First-principles data

Calculations on delta-alumina trihydrate with r2SCAN yield an E_f of -1.88 eV per atom. In the lab, Al(OH)3 (P21/c) shows a formation enthalpy of -1293 kJ/mol (298.15 K, HF solution calorimetry).

With r2SCAN, we obtain for F2 Li1 Lu1 O1 (Pnma) an E_f of -3.71 eV per atom.

Calculations on Co2 Cu1 Li1 Pd4 (R-3m) with r2SCAN yield an E_f of -0.12 eV per atom.

Calculations on Os2 Sc3 Si1 (Fd-3m) with r2SCAN yield an E_f of -0.57 eV per atom.

Calculations on Sr2CmTaO6 (Pc) with r2SCAN yield an E_f of -3.31 eV per atom.

Calculations on Be2(BO3)(OH)·H2O (P1) with r2SCAN+rVV10 yield an E_f of -2.16 eV per atom.

Calculations on AgRhP2Se6 (P2/c) with r2SCAN+rVV10 yield an E_f of -0.29 eV per atom.

With r2SCAN+rVV10, we obtain for RbNaSb2O6 (C2/m) an E_f of -1.77 eV per atom.

With r2SCAN+rVV10, we obtain for Cs4 Fe2 O3 Se2 (P-3m1) an E_f of -1.54 eV per atom.

Calculations on K1 Nb4 O6 (P4/mmm) with r2SCAN yield an E_f of -2.48 eV per atom.

With r2SCAN, we obtain for Os1 P1 Sb1 (Pmn21) an E_f of -0.28 eV per atom.

With r2SCAN, we obtain for UON (Pnma) an E_f of -2.43 eV per atom.